ZrMn$_6$AlIn$_4$Sn (P$\bar{6}$m2, No. 187)
functional: PET-OMat-S (machine-learned potential)
modulus of rigidity (Hill average): 48.04 GPa
VRH Young's modulus: 118.8 GPa
elastic stiffness c11: 147.4 GPa
elastic stiffness c12: 53.61 GPa
elastic stiffness c13: 22.78 GPa
elastic stiffness c33: 184.5 GPa

K3H2F (Immm)
functional: SCAN+rVV10
m$_h$* (harmonic average over directions): 1.801 m0

TiV$_2$ intermetallic (Fd$\bar{3}$m, No. 227), tungsten incorporated on the titanium sublattice (W$_{Ti}$), sublattice concentration 1/8
functional: DFT-PBEsol
density of states N(E) averaged over approximately E$_F$ ± 0.4 eV: 1.909 states/eV per atom

Mg$_2$WPd$_9$ intermetallic (P4/mmm, No. 123), aluminum incorporated on the magnesium sublattice (Al$_{Mg}$), sublattice concentration 1/8
functional: DFT-PBEsol
substitutional energy: -0.7 eV

lithium manganese iodide Li$_2$MnI$_5$ (Cm, No. 8)
functional: DFT-HSE06
theoretical maximum gap around the Fermi energy: 1.846 eV
theoretical HOMO-LUMO gap: 0.400 eV
largest single-site spin moment (m$_{max}$): 4.253 μ_B

michenerite (PdBiTe), neutral interstitial hydrogen (H$_{i}$), supercell size: 24 atoms
functional: DFT-PBEsol
density of states N(E) averaged over approximately E$_F$ ± 0.4 eV: 0.418 states/eV per atom

nickel platinum oxide NiPt$_3$O$_8$ (P$\bar{3}$m1, No. 164)
functional: DFT-HSE06
m$_h$* (harmonic average over directions): 1.961 m0

francium silver tin chloride FrAgSnCl$_6$ (P312, No. 149)
functional: SOGGA
theoretical energy gap: 1.7 eV

barium strontium bismuth oxide Ba$_2$Sr$_4$Bi$_3$O$_2$ (I4/mmm, No. 139), (100) surface plane, thickness t = 7.6 Å
functional: WC
surface energy γ: 0.7 J m-2

AgCu$_5$Zn$_4$ intermetallic (P4/mmm, No. 123), (110) surface plane, thickness t = 8.3 Å
functional: r2SCAN+rVV10
remark: doubtful: the cells may differ in a second way, such as a distortion that only some of them made, so their differences needn't come from the stated change
surface energy γ: 1.5 J m-2

cesium iridium oxide Cs$_3$IrO$_4$ (I4/mmm, No. 139), rhodium incorporated on the iridium sublattice (Rh$_{Ir}$), sublattice concentration 1/4
functional: DFT-PBEsol
total magnetic moment per cell: 8 μ_B
largest single-site spin moment (m$_{max}$): 0.950 μ_B

thorium silicide ThSi$_2$ (P6/mmm, No. 191), neutral thorium vacancy defect (Vac$_{Th}$), supercell size: 24 atoms, chemical potential limit: Si-rich
functional: TM
remark: doubtful: it includes the strain energy of another functional's geometry
formation energy E$_f$: 2.6 eV

Y$_3$Ru$_2$Al$_9$ intermetallic (Immm, No. 71), neutral ruthenium vacancy defect (Vac$_{Ru}$), pure-element reservoirs, 28-atom supercell
functional: DFT-HSE06
remark: doubtful: it includes the strain energy of another functional's geometry
formation energy E$_f$: 2.7 eV

2H-WTe$_2$, germanium incorporated on the tungsten sublattice (Ge$_{W}$), sublattice concentration 1/8
functional: DFT-PBEsol
remark: doubtful
total magnetic moment per cell: 0.224 μ_B
largest single-site spin moment (m$_{max}$): 0.036 μ_B

perovskite CaSnO$_3$, sodium incorporated on the calcium sublattice (Na$_{Ca}$), sublattice concentration 1/8
functional: DFT-r2SCAN
substitutional energy: 5.4 eV

TaRh$_2$Ga intermetallic (P4/mmm, No. 123), (110) surface plane, thickness t = 8.1 Å
functional: DFT-PBEsol
work function Φ: 4.6 eV

cobalt palladium arsenide CoPdAs$_6$ (C2/m, No. 12), germanium incorporated on the arsenic sublattice (Ge$_{As}$) (site 3 of 4), sublattice concentration 1/24
functional: DFT-r2SCAN
unit-cell parameter a: 11.83 angstrom
b lattice parameter: 8.419 angstrom
c lattice constant: 8.443 angstrom
average distance from the impurity site to the 4 nearest atoms: 2.480 angstrom
lattice volume change on a per-atom basis: -0.298 %

PtAuBi$_2$ intermetallic (R$\bar{3}$m, No. 166), (11$\bar{2}$0) surface plane, thickness t = 6.0 Å
functional: DFT-r2SCAN
surface energy γ: 0.6 J m-2

InGaSb2 (Pmc21), (110) surface, 11.6 Å film
functional: MS0
remark: doubtful: it includes the strain energy of another functional's geometry
surface energy γ: 0.4 J m-2

rhodium antimonide Rh$_2$Sb (Pnma, No. 62)
functional: r2SCAN+D3(BJ)-ATM
mean atomic volume: 16 Å^3/atom
lab value: volume 15.89 Å³/atom (diffraction)

ordered Mg$_{1.5}$Zn$_{0.5}$IrSi (P3m1, No. 156), cadmium incorporated on the magnesium sublattice (Cd$_{Mg}$) (next to 4 Ir, 4 Mg and 3 Si), sublattice concentration 1/12
functional: mBEEF
remark: doubtful: it includes the strain energy of another functional's geometry
substitutional energy: 0.6 eV

(110) ordered Ba$_{0.25}$Ca$_{0.75}$Se surface (P4/mmm, No. 123), thickness t = 15.3 Å
functional: DFT-HSE06
theoretical minimum vertical band gap: 2.914 eV

Zr3NbCu2 (P4/mmm)
functional: WC
theoretical energy gap: 0.0 eV

RhSn intermetallic (P$\bar{3}$m1, No. 164), copper incorporated on the rhodium sublattice (Cu$_{Rh}$), sublattice concentration 1/18
functional: DFT-r2SCAN
unit-cell parameter a: 3.932 angstrom
c lattice constant: 5.685 angstrom
average distance from the impurity site to the 8 nearest atoms: 2.707 angstrom
lattice volume change on a per-atom basis: -0.108 %